Calculated properties

With HSE06, we obtain for ditantalum silicide (I4/mcm) (+1.5% biaxial strain in the (001) plane) a calculated energy band gap of 0.0 eV. Measurements on unstrained Ta2Si (I4/mcm) find a band gap of 0 eV (metallic, no gap).

With WC, we obtain for Co₄Y₂SiGeAs₂ (Amm2) (remark: doubtful: it includes the strain energy of another functional's geometry) a mixing energy relative to YCo₂SiAs and YCo₂GeAs in the I4mm structure of 0.074 meV atom⁻¹.

With MACE-MPA-0 (machine-learned potential), we obtain for Zn₂MgBeTe₄ (P4̄2m) a transverse wave speed c_T in a polycrystalline solid of 2.026 km s⁻¹ and a Debye temperature from elastic wave velocities of 219.6 K.

Calculations on GaNi₂Pd (P4/mmm) (-1.6% biaxial strain in the (110) plane) with HSE06 (remark: doubtful: it relaxed to a cell whose proportions differ from the given one's by over 8%) yield a calculated energy band gap of 0.0 eV.

With HSE06, we obtain for Au₅IrCr₂ (I4/mmm) a volume of 16 Å^3/atom.

Calculations on MgP₂ (Pna2₁) with r2SCAN yield a calculated energy band gap of 1.5 eV.

Calculations on zinc hexafluorostannate (Fm3̄m) with LDA (VWN) (remark: doubtful) yield a harmonic mean of the directional hole effective masses of 1.151 m_0.

Calculations on Sr₄AsSbBr₂ (P2/m) with HSE06 yield a calculated energy band gap of 1.7 eV.

Calculations on orthorhombic perovskite potassium niobium oxide with LDA yield a volume of 12 Å^3/atom. When it is measured, the volume is 12.94 Å³/atom (diffraction).

Calculations on silicon dioxide (R32) (at 5 GPa) with HSE06 yield a calculated lowest direct band-gap energy E_dir of 7.522 eV. In experiments on SiO2 (P42/mnm) at ambient pressure, the optical gap is 8.75 eV (single crystal, 290 K, optical absorption threshold).

Calculations on InCuGeTe₃Se (P1) with PET-OMAD-S (machine-learned potential) yield an isotropic shear modulus μ (Hill approximation) of 17.35 GPa, a Young's modulus E in the Hill approximation of 44.28 GPa, a ν_H of 0.276, a longitudinal wave speed c_L in a polycrystal of 3.068 km s⁻¹, a transverse wave speed c_T in a polycrystalline solid of 1.706 km s⁻¹ and a Debye temperature from elastic wave velocities of 185.5 K.

With HSE06, we obtain for Al₃Cu₃SeS₅ (P31m) a volume of 19 Å^3/atom.